V4S3Se2Te3 [P3m1] was studied in PBE+D3(BJ), where its E_f equals -0.6 eV atom⁻¹.
Within PET-OMat-S (machine-learned potential), CoAg3Cu2 [P4mm] is found to have a lowest zone-center optical phonon frequency (negative if imaginary) of 64.55 cm⁻¹.
SrGeN2 [P4/nmm] was studied in DFT-PBEsol, where its calculated electronic band gap equals 0.0 eV.
NaBr [F-43m] was studied in DFT-PBEsol, where its V/N equals 35 A^3/atom. Experiment gives NaBr (Fm-3m) a volume of 26.64 Å³/atom (diffraction).
Within PET-OMat-S+D3(BJ) (machine-learned potential), ordered Sc0.5In0.5N [R-3m] (remark: without LO-TO splitting) is found to have a highest-frequency Γ mode without LO–TO splitting of 567 cm⁻¹.
Within DFT-PBE, Dy3Fe4Ni9B2 [P6/mmm] is found to have an E_f of -0.3 eV atom⁻¹.
Within PET-MAD-S 1.6 (machine-learned potential), ordered GaSb0.75As0.25 [P-43m] is found to have a V/N of 27 A^3/atom.
ordered Mg0.25Zn0.75Se [Pm] was studied in MACE-MPA-0 (machine-learned potential), where its lowest zone-center optical phonon frequency (negative if imaginary) equals 49.55 cm⁻¹.
LaMn2Ge2 [I4/mmm] (ferromagnetic configuration) was studied in DFT-PBEsol, where its net magnetization equals 0.8 μB per atom. Experimentally, LaMn2Ge2 (ThCr2Si2 type, I4/mmm) has a saturation moment per atom of 0.6 μB (powder, 4.2 K, at 20 kOe, Faraday method).
Within Tersoff (force field), ordered Si0.125Ge0.875 [P-43m] ((111) in-plane biaxial strain of +1.6%, no out-of-plane cell relaxation) is found to have a total energy per atom referenced to zero strain of 6.898 meV atom⁻¹ and a mean in-plane stress (negative in compression) of 2.994 GPa.
Within DFT-r2SCAN, Be5Sc [P6/mmm] is found to have a cell length a of 4.537 Å, a cell length c of 3.513 Å, a ρ of 2.387 g cm⁻³, a mean nearest-neighbor separation of 2.262 Å, a minimum first-shell distance around Be of 2.191 Å and a first-shell Be bond distance (max.) of 2.269 Å. In the lab, it shows a = 4.55, c = 3.5 Å (CaCu5 type) and a density of 2.381 g/cm³ (X-ray density).
Within PBEsol+SOC, RuNiAl2 [P4/mmm] (+1.6% biaxial strain in the (001) plane, other dimensions held) is found to have a mean density of states in a window of roughly ±0.2 eV centred on E_F of 0.354 states/eV per atom and a mean Fermi velocity ⟨v_F⟩ of 5.196 10⁵ m/s.
Within MACE-MPA-0+D3(BJ) (machine-learned potential), ZrGe2SiO8 [P3m1] is found to have a V/N of 23 A^3/atom.
HfZrS2TeSe [Pm] (biaxial ε_∥ = -2.4%, (001) plane) was studied in DFT-HSE06, where its calculated electronic band gap equals 0.0 eV.
Al6P5As [P3m1] (+2% biaxial strain in the (0001) plane) was studied in HSE06@PBE, where its calculated electronic band gap equals 2.1 eV.
Within DFT-PBEsol, Cu3Se2 [P-421m] (+0.75% biaxial strain in the (001) plane) is found to have a mean density of states in a window of roughly ±0.2 eV centred on E_F of 0.835 states/eV per atom, a total energy per atom referenced to zero strain of 0.451 meV atom⁻¹ and a mean in-plane stress (negative in compression) of 0.524 GPa.